Simulation summary

formula, space group, system, theory, remark, calculated smallest valence-to-conduction band gap at the same k-point [eV], observed
chalcopyrite CuGaSe2, "I-42d, No. 122", +2% [110] uniaxial strain, DFT-PBEsol, doubtful: the gap is so narrow that the bands may be crossed or inverted, 0.115, "unstrained CuGaSe2 (chalcopyrite, I-42d): band gap 1.65 eV (direct)"
Ba2SnTiO6, "P4mm, No. 99", shear strain of +3% between the [001] and [100] directions, HSE03, -, 4.345, -
AgSbO2, P4mm, -, PBE+D3(BJ), -, 1.056, -
KAgAl2F8, "Cmmm, No. 65", -, HSE06@PBE, -, 5.502, -
ordered Sn0.75Si0.25C, "P-43m, No. 215", +0.5% (001) biaxial strain, HSE06@PBE, -, 2.345, -
ordered AlSb0.25P0.75, "P-43m, No. 215", "+2% [001] uniaxial strain, lateral dimensions fixed", GW (G₀W₀@PBE), -, 1.158, -
MgCdSn2O6, "R3, No. 146", +3% (0001) biaxial strain, HSE06@PBE, -, 2.848, -
Ga2SeS, -, sheet, HSEsol, -, 2.959, -
γ-P3N5, Imm2, -, DFT-PBEsol, -, 3.179, -
GaS, P-6m2, on the lattice of GaSe, r2SCAN+D3(BJ), -, 1.256, "unstrained GaS (P63/mmc): smallest direct gap 2.79 eV (powder, diffuse reflectance)"
rock-salt NaF, "Fm-3m, No. 225", at 4 GPa, HSEsol, -, 8.982, NaF (Fm-3m) at ambient pressure: band gap 11.5 eV
Ga2AlN3, "P3m1, No. 156", "(10-10)-plane biaxial strain: +1.6%, cell clamped out of plane", HSE06@PBE, -, 3.362, "Ga2AlN3 (alloy, P63mc): band gap 4.09 eV (film, photoluminescence peak)"